crystal	symmetry	case	theory	remark	result	observed
NaSr2LaSe4	P2/m	on the lattice of NaSr2LaS4	DFT (LDA)	-	calculated band gap 1.02 eV	-
Co2Ga2Ge	P-3m1	-	DFT-PBEsol	-	elastic constant C33 306.9 GPa; elastic constant C44 76.76 GPa; Poisson's ratio (Hill average) 0.290; longitudinal speed of sound in a polycrystal 5.704 km/s; transverse speed of sound in a polycrystal 3.101 km/s; elastic Debye temperature 435.8 K	-
rubidium gold iodide (Rb₃AuI₂)	I4/mmm, no. 139	-	DFT (LDA)	-	hole mass (harmonic mean over directions) 1.513 m_e; shear modulus (Hill average) 6.11 GPa; Young's modulus (Hill average) 16.09 GPa; elastic constant C11 22.87 GPa; elastic constant C12 18.01 GPa	-
lead aluminum tantalum oxide (Pb₂AlTaO₆)	Fm-3m, no. 225	-	DFT (r2SCAN)	-	calculated band gap 3.22 eV	-
Sn3Ge4C3	Cm	-	hybrid DFT (HSE06)	doubtful: the k-mesh, or the interpolation on it, may be too coarse	density of states within about 0.4 eV of the Fermi level 0.186 states/eV per atom	-
Ti₅In intermetallic	P4/mmm, no. 123	-	r²SCAN+SOC	-	density of states within about 0.2 eV of the Fermi level 1.143 states/eV per atom	-
CuGaSeTe	I2₁2₁2₁, no. 24	under biaxial strain of +2.4% in the (100) plane	PBEsol0	-	calculated band gap 1.51 eV	CuGaSeTe (I-42d): band gap = 1.4 eV (film, optical transmittance and reflectance)
CoPdNi₂ intermetallic	P4/mmm, no. 123	-	hybrid DFT (HSE06)	doubtful: it relaxed to a cell whose proportions differ from the given one's by over 8%	density of states within about 0.2 eV of the Fermi level 0.217 states/eV per atom; spin polarisation near the Fermi level -17.36 %; shear modulus (Hill average) 56.71 GPa; Young's modulus (Hill average) 150.8 GPa; elastic constant C11 209.4 GPa; elastic constant C12 176.6 GPa	-
SrCaNBr	P-3m1, no. 164	-	DFT (LDA)	without LO-TO splitting	highest zone-center phonon frequency 491 cm-1	-
YSc₂Pt₆Pd₃ intermetallic	C2/m, no. 12	-	HSEsol	-	volume 15.7 Å³/atom	-
Ga₄NP₂As	I-42m, no. 121	applied [110]–[001] shear of +5.4%	hybrid DFT (HSE06)	-	calculated band gap 1.34 eV	-
lutetium gold fluoride (LuAuF₆)	R-3, no. 148	in the unit cell of YAuF₆	DFT (r2SCAN)	doubtful: it relaxed to a cell whose proportions differ from the given one's by over 8%; without LO-TO splitting	highest zone-center phonon frequency 537 cm-1	-
AgAlSe2	P3m1	-0.75% uniaxial strain along [1-100]	evGW0@r²SCAN	-	calculated smallest direct gap 2.204 eV	unstrained AgAlSe2 (chalcopyrite, I-42d): band gap = 2.55 eV
Rb₂Mg₂AsBi	P4mm, no. 99	-	DFT (r2SCAN)	-	volume 32.2 Å³/atom	-
Ru2Al3	I4/mmm	-1% uniaxial strain along [100]	DFT (LDA)	-	density of states within about 0.2 eV of the Fermi level 0.281 states/eV per atom; energy relative to the unstrained cell 1.228 meV/atom; uniaxial stress, positive in tension -2.868 GPa	-
BeMgSe2	I-42d	-	DFT-PBEsol	without LO-TO splitting	highest zone-center phonon frequency 507 cm-1	-
IrNi5	Cmmm	-1.5% biaxial strain in the (010) plane	SevenNet-l3i5 (machine-learned potential)	-	energy relative to the unstrained cell 3.918 meV/atom; mean in-plane stress, positive in tension -3.803 GPa	-
magnesium zinc oxide (MgZn₃O₄)	I4/mmm, no. 139	-	MGGAC	-	calculated smallest direct gap 3.558 eV	Mg0.25Zn0.75O (alloy, wurtzite, P63mc): band gap = 3.8 eV (film, 300 K, optical absorption)
FeIn	P6/mmm	-	AM05	-	density of states within about 0.2 eV of the Fermi level 0.737 states/eV per atom; spin polarisation near the Fermi level -42.78 %; largest spin moment on one atom 1.998 μB	-
InAl2P2Sb	Imm2	on the lattice of InAl2P2As	PBE0-1/3	-	calculated band gap 1.93 eV	-
Mg₂GeSiN₄	I-4, no. 82	-	DFT-PBEsol	-	lowest optical phonon at the zone centre (negative if imaginary) 264.3 cm⁻¹; mean electronic relative permittivity 4.816; long-wavelength refractive index (mean over directions) 2.195; birefringence (extraordinary less ordinary index) 0.082	-
BiTaO₄ (bismuth tantalate)	I4₁/a, no. 88	-	hybrid DFT (HSE06)	-	volume 13.4 Å³/atom	BiTaO4 (Pnna): volume = 13.72 Å³/atom (diffraction)
Pb₄SnS₄Se	R3m, no. 160	-	SevenNet-l3i5 (machine-learned potential)	-	elastic constant C44 33.95 GPa; Poisson's ratio (Hill average) 0.305; longitudinal speed of sound in a polycrystal 3.400 km/s; transverse speed of sound in a polycrystal 1.801 km/s; elastic Debye temperature 199.1 K	-
BiSb₃S₂Te₄	R3m, no. 160	-	r²SCAN+D3(BJ)	-	lattice constant a 4.186 Å; lattice constant c 59.30 Å; density 6.359 g/cm³; mean distance to the nearest neighbour 2.918 Å	-